DFT results

When ReRu4Ir3 (P3m1, No. 156) (under biaxial strain of -1% in the (11-20) plane) is calculated with GGA-PBEsol, the lattice constant a is 2.697 Å, the cell length c is 17.11 Å, the ρ_calc is 17.84 g/cm^3, the average distance from each atom to its closest neighbor is 2.621 Å, the min. Ru–1NN distance is 2.572 Å and the first-shell Ru bond distance (max.) is 2.731 Å. When ZrTiO4 (P21/m) is calculated with B3LYP, the calculated energy gap is 4.64 eV. Measurements on ZrTiO4 (alloy, Pbcn) find a band gap of 3.65 eV (diffuse reflectance at room temperature). When NbNi9Ga2 (P4/mmm, No. 123) (under biaxial strain of -1% in the (001) plane) is calculated with GGA-PBEsol, the strain energy per atom is 2.039 meV/atom and the average in-plane stress (σ_xx + σ_yy)/2 (tensile > 0) is -2.663 GPa. We ran BLYP on Ca2BiNbO6 (P4/mmm, No. 123) and found that its electronic DOS in a window of about ±0.2 eV centered on the Fermi energy is 0.122 states/eV per atom. When Zr3TaFe8 (R3m) is calculated with GGA-PBE, the average volume per atom is 14.1 Å³/atom. When cesium hexabromoselenate (Fm-3m, No. 225) is calculated with GGA-PBEsol, the average volume per atom is 33.8 Å³/atom. We ran r2SCAN meta-GGA on CaYVO4 (Cmcm) and found that its maximum spin magnetic moment on a single atom is 1.670 μ_B. We ran GW (G₀W₀@PBE) on W3MoS8 (Pmm2) (-2.4% biaxial strain in the (010) plane) and found that its calculated energy gap is 1.30 eV. When Mo0.25W0.75S2 (alloy, P63/mmc) is measured, the band gap is 2.27 eV (1 layer, 300 K, scanning tunnelling spectroscopy). We ran revPBE on 4H-silicon carbide (P63mc, No. 186) (under biaxial strain of +4.5% in the (0001) plane) and found that its calculated energy gap is 1.84 eV. Experimentally, unstrained SiC (4H, P63mc) has a band gap of 3.1 eV (298 K). When Pb3Al (P-6m2, No. 187) is calculated with DFT-LDA, the calculated energy gap is 0.00 eV. We ran r2SCAN meta-GGA on Ba3ZrHf2O9 (P4/mmm, No. 123) and found that its calculated direct band gap is 4.078 eV. When Sr2RuNbO6 (P4/mmm, No. 123) is calculated with GGA-PBE, the average volume per atom is 13.0 Å³/atom. When rutile iridium oxide (under biaxial strain of +1% in the (110) plane) is calculated with DFT-LDA, the electronic DOS in a window of about ±0.2 eV centered on the Fermi energy is 0.506 states/eV per atom. When NbWCr2N2 (P4/nmm, No. 129) (under biaxial strain of +1.5% in the (100) plane) is calculated with DFT-LDA, the electronic DOS in a window of about ±0.4 eV centered on the Fermi energy is 0.458 states/eV per atom, the strain energy per atom is 8.245 meV/atom and the average in-plane stress (σ_xx + σ_yy)/2 (tensile > 0) is 8.338 GPa. We ran GGA-PBEsol on Ti2WAl5 (Pmm2) (+1% biaxial strain in the (001) plane) and found that its average volume per atom is 15.5 Å³/atom. We ran LAK on Mo3Al5 (P4/mmm) (+4.5% shear strain between [110] and [001]) and found that its electronic DOS in a window of about ±0.2 eV centered on the Fermi energy is 0.565 states/eV per atom, its strain energy per atom is 8.434 meV/atom and its shear component of the stress tensor is 3.884 GPa. We ran GW (G₀W₀@PBE) on lanthanum oxyiodide (P4/nmm, No. 129) (remark: doubtful) and found that its calculated energy gap is 6.08 eV. Experimentally, LaOI (P4/nmm) has an optical gap of 4.82 eV (powder, diffuse reflectance edge). We ran DFT-LDA on TiNb3Si2C6 (P3m1, No. 156) (remark: doubtful: it includes the strain energy of another functional's geometry) and found that its E_form is 0.01 eV atom⁻¹. When CoAl (C2/m) is calculated with GGA-PBE, the magnetic moment is 0.15 μ_B/atom. When Cr3As2O8 (P21/c, No. 14) is calculated with r2SCAN meta-GGA, the magnetic moment is 0.31 μ_B/atom. When SrAl2NbO6 (R32, No. 155) is calculated with GGA-PBEsol, the electronic DOS in a window of about ±0.2 eV centered on the Fermi energy is 0.495 states/eV per atom. When zinc-blende CdS (F-43m) is calculated with revPBE+D3(BJ), the calculated energy gap is 1.20 eV. When it is measured, the band gap is 2.5 eV (β, zincblende). When Pt6GeSi2 (P31m, No. 157) is calculated with PET-MAD-S 1.6 (machine-learned potential), the average volume per atom is 15.2 Å³/atom. When MnRuCo2Pb2 (P-3m1) is calculated with PET-OMat-S (machine-learned potential) (remark: without LO-TO splitting), the ω_max(Γ) is 187 cm^-1. We ran HSE06@PBE on ferroelectric orthorhombic hafnium oxide (under biaxial strain of -1.5% in the (001) plane) and found that its calculated energy gap is 6.30 eV. Measurements on unstrained HfO2 (phase not stated) find a band gap of 5.9 eV. We ran HSE06@PBE on In2GeSiO7 (Cm) (+4.5% shear strain between [100] and [010]) and found that its calculated energy gap is 4.23 eV. When PbBiGaTe4 (I-4m2, No. 119) is calculated with r2SCAN meta-GGA, the average volume per atom is 34.6 Å³/atom. We ran GGA-PBE on M'-type yttrium tantalate (+4.5% [010]/[100] shear strain) and found that its strain energy per atom is 5.061 meV/atom and its shear component of the stress tensor is 2.840 GPa. When titanium dioxide (Fd-3m, No. 227) (under biaxial strain of -0.75% in the (110) plane) is calculated with GGA-PBE (remark: doubtful), the directionally averaged hole effective mass (harmonic mean) is 1.229 m_e. Experiment gives unstrained TiO2 (anatase, I41/amd) a hole mass of 0.8 m_e. We ran SCAN on a two-dimensional (2D) nanosheet of tungsten diselenide and found that its work function Φ is 5.09 eV. We ran GGA-PBEsol on yttrium orthoaluminate (I4/mcm, No. 140) and found that its E_form is -3.43 eV atom⁻¹. Experiment gives YAlO3 (perovskite, Pnma) a formation enthalpy of -1813.4 kJ/mol (298 K). We ran GGA-PBEsol on Cu2TiSnO6 (R3, No. 146) and found that its average volume per atom is 10.7 Å³/atom.